DFT results

Mg₈Fe₂O₁₁ in C222 by hybrid DFT (HSE06) -> calculated smallest direct band-gap energy Eg,dir 3.50 eV
Tl2TiO5 in Pnma by r2SCAN+U+rVV10 -> net magnetization 0.0 μ_B/atom
RbK₂Na₆Sb₃ in P3̄m1 by an optimally tuned hybrid with spin-orbit coupling -> calculated band gap 1.8 eV
ClO₂F in P2₁2₁2₁ by hybrid DFT (HSE06) -> calculated band gap 5.4 eV
IrAlSi in Pnma by hybrid DFT (HSE06) -> calculated band gap 0.0 eV
Zn₃Sb₂P₄ in P2 by r2SCAN+rVV10 -> net magnetization 0.0 μ_B/atom
ordered BeTe₀.₅Se₀.₅ in Pmn2₁ by r2SCAN+rVV10 -> volume per atom 20 Å3/atom
Be₂(BO₃)(NO₃) in P2₁ by DFT (r2SCAN) -> net magnetization 0.0 μ_B/atom
Ba₂GeS₄ in Pnma by hybrid DFT (HSE06) -> calculated band gap 3.4 eV
NbC₈ in P6/mmm by DFT (r2SCAN) -> bulk modulus 218 GPa
Cu2Sn2O5 in P1 by r2SCAN+rVV10 -> mass density 6.88 g/cm3, E_compound − E_competing phases 57 meV/atom, crystal binding energy relative to isolated atoms 4.69 eV/atom, density of states at the Fermi level 0.05 per eV per atom
ZnRh2SiS6 in P-31c by r2SCAN+rVV10 -> mass density 4.73 g/cm3, E_compound − E_competing phases 77 meV/atom, crystal binding energy relative to isolated atoms 4.33 eV/atom
FeCo₂Rh₃ in Cmmm by DFT (r2SCAN) -> bulk modulus 214 GPa
Ag5TiS4 in P-1 by r2SCAN+rVV10 (remark: the magnetic order is undecided) -> highest magnetic moment on any atom 0.32 Bohr magnetons, saturation magnetisation μ_0M_s 0.00 T, absolute spin polarisation at the Fermi level 0.00 %, magnetic energy difference ΔE = E_other − EFM (lowest-energy other order) -3 meV per magnetic atom
Ca₃RuO₅ in P2₁2₁2₁ by DFT (r2SCAN) -> highest magnetic moment on any atom 1.10 Bohr magnetons, saturation magnetisation μ_0M_s 0.00 T, magnetic energy difference ΔE = E_other − EFM (lowest-energy other order) -2 meV per magnetic atom
LiPN₂ in Pna2₁, temperature: 300 by Boltzmann equation in the hybrid HSE06 -> mean phonon thermal conductivity at 300 K from Boltzmann transport with the HSE06 hybrid functional 46.06 W/m-K, lattice thermal conductivity along the least conductive direction at 300 K (BTE, HSE06) 41.48 W/m-K, anisotropy factor κ_lat(max)/κ_lat(min) at T = 300 K from the BTE with the HSE06 hybrid functional 1.20, phonon ⟨Γ/ω⟩ at 300 K (HSE06, BTE) 0.47 %, coherence (tunnelling) conductivity normalised to total κL at 300 K (HSE06 + BTE) 0.81 %
rock-salt PbSe by r2SCAN+rVV10 -> volume per atom 29 Å3/atom [measured: volume = 28.71 Å³/atom (diffraction)]
BaHfSeS2 in P212121 by r2SCAN+rVV10 -> shear modulus μ 37 GPa, tensile modulus 96 GPa
MoRu₃P₂ in Pmc2₁ by DFT (r2SCAN) -> shear modulus μ 124 GPa, tensile modulus 323 GPa
Na₂NiCoO₄ in P2/m by DFT (r2SCAN) -> formation energy per atom -1.5 eV/atom
MgV2Se4 in C2/c by r2SCAN+rVV10 -> volume per atom 21 Å3/atom
Nb₃N in C222₁ by DFT (r2SCAN) -> volume per atom 15 Å3/atom
CsZr₃F₁₃ in P3̄m1 by DFT (r2SCAN) -> mass density 4.10 g/cm3, E_compound − E_competing phases 23 meV/atom, crystal binding energy relative to isolated atoms 5.66 eV/atom
MgZnBeS₃ in Pna2₁ by r2SCAN+rVV10 -> volume per atom 18 Å3/atom
Na4WO5 in P21/c by hybrid DFT (HSE06) -> calculated band gap 5.1 eV
VCo₃Pd₂ in C2/m, (0 0 1)-oriented surface by DFT (r2SCAN) -> electron work function 4.6 eV
RuPoBr₆ in P3̄1m by r2SCAN+rVV10 -> volume per atom 31 Å3/atom
SrB₂O₃(OH)₂ in P2₁ by hybrid DFT (HSE06) -> calculated smallest direct band-gap energy Eg,dir 7.62 eV
LiRh₂Ga in Fm3̄m by DFT (PBEsol) -> mass density 9.30 g/cm3, E_compound − E_competing phases 17 meV/atom, density of states at the Fermi level 0.73 per eV per atom
Rb₄Pd₂O(AsO₄)₂ in P4₂/m, (1 0 0)-oriented surface by r2SCAN+rVV10 -> surface energy per unit area 0.2 J m-2
FeInReO₆ in P4̄2₁m by DFT (r2SCAN) -> volume per atom 11 Å3/atom
K2[B(OH)3](C4H2O4) in P212121 by DFT (r2SCAN) -> shear modulus μ 9 GPa, tensile modulus 24 GPa